[r2SCAN+U] MnScF6 (space group C2/c): current spin polarization along the optimal direction = 0.0 %, maximum altermagnetic spin splitting = 0.00 eV, average AM spin splitting = 0.000 eV, altermagnetic (AM) stabilisation energy ΔE = min(E_non-AM) − min(EAM) = -6.4 meV per magnetic atom
[r2SCAN+rVV10] Tl2Ag2ZrS4 (space group C222, No. 21): V/N = 25.6 Å^3/atom
[r2SCAN+rVV10] KVO3 (space group Pbcm, No. 57): V/N = 15.2 Å^3/atom [measured: volume = 15.87 Å³/atom (diffraction)]
[r2SCAN+rVV10] PaOF3 (space group Cc, No. 9): calculated density = 7.87 g/cc, atomization energy per atom = 6.50 eV atom⁻¹
[r2SCAN+rVV10] Mg2SeBr2 (space group P-3m1, No. 164): net magnetization = 0.00 μB/atom
[r2SCAN+rVV10] Tl2MgSnSe4 (space group I-42m): net magnetization = 0.00 μB/atom
[PBE] NaMnCrCl6 (space group R3, No. 146): calculated density = 2.52 g/cc, energy above the convex hull of competing phases = 21 meV atom⁻¹, atomization energy per atom = 3.26 eV atom⁻¹
[r2SCAN] CaCu4Mn3O12 (space group Im-3, No. 204): V/N = 9.7 Å^3/atom
[PBE] BaUO3 (space group Pnma): maximum on-site magnetic moment = 1.60 μB, μ_0M_s = 0.27 T, magnitude of the spin polarisation of the Fermi-level density of states = 100 %, energy of the lowest non-ferromagnetic order relative to the ferromagnetic state = 17 meV per magnetic atom
[r2SCAN] RbLi2AlF6 (space group R-3, No. 148): net magnetization = 0.00 μB/atom
[r2SCAN] Li2NiBr4 (space group Cmmm, No. 65): enthalpy of formation = -1.29 eV atom⁻¹
[r2SCAN+rVV10] Li2LuBe2As3 (space group R-3m, No. 166): calculated density = 5.44 g/cc, atomization energy per atom = 3.80 eV atom⁻¹
[r2SCAN] Lu3Ni2Pb4 (space group P-6, No. 174): net magnetization = 0.00 μB/atom
[PBE] AgPO3 (space group R3, No. 146): calculated density = 2.60 g/cc, energy above the convex hull of competing phases = 22 meV atom⁻¹, atomization energy per atom = 4.58 eV atom⁻¹
[r2SCAN] Ni4ZnP3 (space group Pm, No. 6): enthalpy of formation = -0.41 eV atom⁻¹
[r2SCAN] Ca3Ti2N6 (space group C2/m): enthalpy of formation = -1.29 eV atom⁻¹
[r2SCAN+rVV10] Mn2Ni2P2O (space group I4/mmm, No. 139): calculated density = 6.02 g/cc, energy above the convex hull of competing phases = 151 meV atom⁻¹, atomization energy per atom = 4.69 eV atom⁻¹, total density of states (TDOS) at EF = 0.51 per eV per atom
[r2SCAN+rVV10] Al2SnSe4 (space group Cccm): net magnetization = 0.00 μB/atom
[r2SCAN] KRh3O6 (space group P-31m) (remark: the magnetic order is undecided): maximum on-site magnetic moment = 0.16 μB, μ_0M_s = 0.06 T, magnitude of the spin polarisation of the Fermi-level density of states = 54 %, energy of the lowest non-ferromagnetic order relative to the ferromagnetic state = 2 meV per magnetic atom
[HSE06] RuPSe (space group P2_1/c, No. 14): calculated band gap Eg = 0.84 eV
[r2SCAN] KCdMn2O8 (space group R-3): maximum on-site magnetic moment = 0.43 μB, μ_0M_s = 0.07 T, magnitude of the spin polarisation of the Fermi-level density of states = 100 %, energy of the lowest non-ferromagnetic order relative to the ferromagnetic state = 8 meV per magnetic atom
[PBE] Sr2Zn2As3 (space group C2/m): V/N = 24.5 Å^3/atom [measured: volume = 23.86 Å³/atom (173 K, diffraction)]
[r2SCAN+rVV10] Rb2SiTeO6 (space group P-31c, No. 163): V/N = 14.5 Å^3/atom
[r2SCAN+rVV10] InPaF8 (space group P-4, No. 81): enthalpy of formation = -3.56 eV atom⁻¹